DFT results

Within WC, trigonal AuPbBi (space group P3m1) is found to have an average DOS within approximately ±0.2 eV of the Fermi level of 0.457 states/eV per atom and a Fermi-surface average of vF of 9.532 10⁵ m/s. Within PBEsol, monoclinic Ag₂HgSiSe₂Te₂ (space group Pm) is found to have a volume of 27.6 Å³/atom. Within PBEsol+U+SOC, tetragonal Lu₄SnSiS₂ (space group I4̄m2) is found to have an average DOS within approximately ±0.2 eV of the Fermi level of 0.233 states/eV per atom. trigonal HfZr₃Sb₂As₂ (space group P3m1) was studied in PBEsol, where its isotropic shear modulus μ (Hill approximation) equals 63.86 GPa, its VRH Young's modulus equals 162.4 GPa, its c11 equals 168.1 GPa, its c12 equals 81.75 GPa, its c13 equals 96.09 GPa and its c33 equals 186.6 GPa. orthorhombic Cd₂GeSe₄ (space group Ama2) was studied in M06-SX, where its theoretical energy gap equals 0.34 eV. Within HSE06, InAlB2N4 (space group P3m1) is found to have an energy at which optical absorption first reaches 10 per micrometre of 4.391 eV, a reflectance at 589 nm of 16.44 %, a 589 nm refractive index of 2.361, an Im(ñ) at 589 nm of 0.070, a 193 nm refractive index of 2.532 and an Im(ñ) at 193 nm of 0.490. Zn2InSb2 (space group I4/mmm) (-2.4% biaxial strain in the (110) plane) was studied in PET-MAD-S 1.6 (machine-learned potential), where its volume equals 24.8 Å³/atom. triclinic PtSCl₂ (space group P1̄) (-2.4% biaxial strain parallel to (100)) was studied in r2SCAN+rVV10, where its volume equals 22.4 Å³/atom. CsRbCd2SbAs (space group Imm2) was studied in PBEsol, where its volume equals 32.3 Å³/atom. Within DD-RSH-CAM+SOC, monoclinic Ge₈H₁₉AlCl₂N₂ (space group P2₁) is found to have a theoretical energy gap of 5.75 eV. Measurements on unstrained RhSn2 (I4/mcm) find a volume of 19.25 Å³/atom (diffraction). Within HSE06, orthorhombic RhSn₂ (space group Cmce) (+1% biaxial strain parallel to (010)) is found to have a volume of 20.5 Å³/atom. Within PET-OMat-S (machine-learned potential), orthorhombic Zr₃TiSe₈ (space group Cmmm) (under uniaxial strain of +1.5% in the [010] direction) is found to have a volume of 26.3 Å³/atom.